DFT results

According to PET-OMAD-S (machine-learned potential), ZnBaO2 in Pnma has an average volume per atom of 16 Å3/atom. As measured, ZnBaO2 (P3121) has a volume of 17.00 Å³/atom (diffraction).